With MACE-MPA-0 (machine-learned potential), we obtain for As2AlNP2 [P3m1] (remark: doubtful: it relaxed to a cell whose proportions differ from the given one's by over 8%) a lowest optical phonon frequency at Γ (imaginary shown as negative) of 34.01 cm^-1.
Calculations on Sr$_{2}$ScTaO$_{6}$ [Pmm2, No. 25] with SevenNet-l3i5 (machine-learned potential) yield a lowest optical phonon frequency at Γ (imaginary shown as negative) of -59.82 cm^-1.
With DFT-PBE, we obtain for δ′-NbN (+3% strain along [0001], no Poisson relaxation) a lowest optical phonon frequency at Γ (imaginary shown as negative) of 159.7 cm^-1.
Calculations on AgCuCl$_{2}$ [P3m1, No. 156] (-2.4% biaxial strain parallel to (0001)) with GFN1-xTB (tight binding) yield a lowest optical phonon frequency at Γ (imaginary shown as negative) of 41.07 cm^-1.
Calculations on Sc6AlB2Sb [P4/mmm] with PET-OMAD-S (machine-learned potential) yield a lowest optical phonon frequency at Γ (imaginary shown as negative) of 102.0 cm^-1.
Calculations on a sheet of Ga2TeSe with DFT-PBE yield a lowest optical phonon frequency at Γ (imaginary shown as negative) of 48.14 cm^-1.
Calculations on Sn$_{2}$ZnO$_{3}$ [Cmm2, No. 35] with SevenNet-l3i5+D3(BJ) (machine-learned potential) yield a lowest optical phonon frequency at Γ (imaginary shown as negative) of 48.86 cm^-1.
With DFT (LDA), we obtain for wurtzite InSb [P63mc] (+2% biaxial strain in the (0001) plane, other dimensions held) a lowest optical phonon frequency at Γ (imaginary shown as negative) of 31.12 cm^-1.
Calculations on Fe$_{3}$Co$_{2}$Ni$_{7}$ [P-4m2, No. 115] with SevenNet-0 (machine-learned potential) yield a lowest optical phonon frequency at Γ (imaginary shown as negative) of 84.08 cm^-1.
Calculations on ordered Zn$_{0.5}$Cd$_{0.5}$Ga$_{0.5}$In$_{1.5}$O$_{4}$ [R3m, No. 160] with MACE-MPA-0 (machine-learned potential) yield a lowest optical phonon frequency at Γ (imaginary shown as negative) of 78.78 cm^-1.
With DFT-PBE, we obtain for Tl2As2SnS6 [P-3] a lowest optical phonon frequency at Γ (imaginary shown as negative) of 32.26 cm^-1.
With DFT-PBEsol, we obtain for GaAl3O6 [R-3] (+2% biaxial strain in the (0001) plane, other dimensions held) a lowest optical phonon frequency at Γ (imaginary shown as negative) of 197.6 cm^-1, an average high-frequency dielectric constant of 3.445, a long-wavelength index of refraction (isotropic average) of 1.856 and a birefringence Δn (n$_{e}$ − n$_{o}$) of 0.011.
Calculations on Ge3SSeTe [#156] with DFT-PBEsol yield a lowest optical phonon frequency at Γ (imaginary shown as negative) of 53.43 cm^-1.
Calculations on ordered W$_{0.5}$Mo$_{0.5}$Te$_{2}$ [P-6m2, No. 187] with DFT (LDA) yield a lowest optical phonon frequency at Γ (imaginary shown as negative) of 27.12 cm^-1.
Calculations on Nb$_{3}$Mo$_{2}$N$_{5}$ [C2/m, No. 12] with PET-OMat-S (machine-learned potential) yield a lowest optical phonon frequency at Γ (imaginary shown as negative) of -153.2 cm^-1.
With DFT-PBEsol, we obtain for hcp Cd [P63/mmc] (-1.5% biaxial strain in the (0001) plane) (remark: doubtful: the k-mesh, or the interpolation on it, may be too coarse) a lowest optical phonon frequency at Γ (imaginary shown as negative) of 40.91 cm^-1.
With MACE-MPA-0 (machine-learned potential), we obtain for YPdGaO$_{4}$ [I4mm, No. 107] a lowest optical phonon frequency at Γ (imaginary shown as negative) of 82.90 cm^-1.
Calculations on rhombohedral Sb [R-3m] (at 4.5 GPa) with PBE+D3(BJ) yield a lowest optical phonon frequency at Γ (imaginary shown as negative) of 79.81 cm^-1.
With DFT-PBEsol, we obtain for AlGa$_{2}$N$_{3}$ [Imm2, No. 44] (+1% biaxial strain parallel to (001)) a lowest optical phonon frequency at Γ (imaginary shown as negative) of 176.1 cm^-1, an average high-frequency dielectric constant of 5.479 and a long-wavelength index of refraction (isotropic average) of 2.341.
Calculations on CdPbZr2S6 [#25] with PET-MAD-S 1.6 (machine-learned potential) yield a lowest optical phonon frequency at Γ (imaginary shown as negative) of -32.75 cm^-1.
Calculations on Na$_{2}$YTe$_{2}$F [Cmmm, No. 65] with WC yield a lowest optical phonon frequency at Γ (imaginary shown as negative) of 28.25 cm^-1.
Calculations on rutile IrO$_{2}$ (+1.5% biaxial strain parallel to (110)) with MACE-MPA-0 (machine-learned potential) yield a lowest optical phonon frequency at Γ (imaginary shown as negative) of 146.3 cm^-1.
Calculations on ordered Sc$_{0.5}$In$_{0.5}$N [P4/mmm, No. 123] with PET-OMAD-S (machine-learned potential) yield a lowest optical phonon frequency at Γ (imaginary shown as negative) of 155.1 cm^-1.
Calculations on Sr2CaO3 [P-3m1] (+1.2% biaxial strain in the (0001) plane) with SevenNet-0 (machine-learned potential) yield a lowest optical phonon frequency at Γ (imaginary shown as negative) of 90.33 cm^-1.
Calculations on Al$_{2}$Hf$_{2}$O$_{7}$ [C2/m, No. 12] with MACE-MPA-0 (machine-learned potential) yield a lowest optical phonon frequency at Γ (imaginary shown as negative) of -43.19 cm^-1.
With DFT-PBEsol, we obtain for rocksalt LaAs [Fm-3m, No. 225] (ε_[111] = +0.5%, uniaxial) a lowest optical phonon frequency at Γ (imaginary shown as negative) of 128.8 cm^-1.
Calculations on BiSb [R3m, No. 160] with DFT-PBEsol yield a lowest optical phonon frequency at Γ (imaginary shown as negative) of 77.11 cm^-1.
With DFT-PBE, we obtain for AlB2P2Sb [P3m1] (at 10 GPa) a lowest optical phonon frequency at Γ (imaginary shown as negative) of 85.03 cm^-1.
With DFT (LDA), we obtain for Ir$_{2}$Si [P6$_{3}$/mmc, No. 194] a lowest optical phonon frequency at Γ (imaginary shown as negative) of -145.7 cm^-1.
With DFT-PBEsol, we obtain for rosiaite (PbSb$_{2}$O$_{6}$) a lowest optical phonon frequency at Γ (imaginary shown as negative) of 75.97 cm^-1, an average high-frequency dielectric constant of 4.514 and a long-wavelength index of refraction (isotropic average) of 2.125. When PbSb2O6 (P-31m) is measured, the refractive index is 2.092 (at 589 nm, in the basal plane, immersion in Cargille liquids).
Calculations on LaAgOS [P3m1, No. 156] with DFT-PBE yield a lowest optical phonon frequency at Γ (imaginary shown as negative) of 14.85 cm^-1.
With DFT-PBE, we obtain for ordered InAl$_{0.5}$Ga$_{0.5}$O$_{3}$ [R3, No. 146] a lowest optical phonon frequency at Γ (imaginary shown as negative) of 134.7 cm^-1, an average high-frequency dielectric constant of 4.497 and a long-wavelength index of refraction (isotropic average) of 2.121.